DFT results

| compound | symmetry | system | method | remark | result | expt. |
|---|---|---|---|---|---|---|
| Hg4LaZn | Pmma | - | v2-sregTM | - | N(E) within ~0.4 eV of E_F 0.417 states/eV per atom | - |
| MnSeO4 | Cmcm | -0.75% biaxial strain in the (001) plane | revTPSS | - | calculated bandgap energy 0.63 eV | - |
| Mn4SnSe2Te3 | No. 119 | - | PBEsol+DMFT | - | highest long-lived on-site d-electron moment in the paramagnetic (PM) phase 4.817 Bohr magnetons; maximum equal-time d-shell moment 4.835 Bohr magnetons | - |
| C9H3I2NO2S | No. 15 | - | LDA | doubtful | electron effective mass 4.54 m_e | - |
| ordered CrBr3.5Cl0.5 | No. 8 | lattice fixed to that of Mo2Br7Cl | PBEsol | - | magnetic moment 0.40 μ_B/atom | - |
| Co5Ti3 | No. 123 | - | PET-OMat-S (machine-learned potential) | - | G_VRH 65.90 GPa; Young's modulus E in the Hill approximation 173.4 GPa; C11 227.6 GPa; C12 139.5 GPa; C13 111.3 GPa; C33 231.3 GPa | - |
| C18H12N2O2 | P-1 | - | HSE06+D3(BJ) | - | atomic volume 9.6 Å3/atom | volume 9.83 Å³/atom (diffraction) |
| Sn3Zn3Se2Te4 | No. 12 | - | PET-MAD-S 1.6 (machine-learned potential) | doubtful: it relaxed to a cell whose proportions differ from the given one's by over 8% | lowest optical phonon frequency at Γ (imaginary shown as negative) -86.55 cm⁻¹ | - |